Simulation summary

Task: estimate the PET-MAD-S 1.6 (machine-learned potential) result for In2NAs [P3m1].
Answer: V/N 21.3 Å³/atom

Q: What does LDA give for BiCa2Br [P-6m2, No. 187]?
A: The V/N is 30.6 Å³/atom.

Q: What does PBE+D3 give for C2GeSi [C2/m, No. 12] (at 3 GPa)?
A: The V/N is 11.1 Å³/atom.

Task: estimate the BLYP result for Bi2SrO6 [P-31m, No. 162] (+3% uniaxial strain along [0001]).
Answer: V/N 18.2 Å³/atom
In the lab, unstrained Bi2SrO6 (P-31m) shows a volume of 15.77 Å³/atom (diffraction).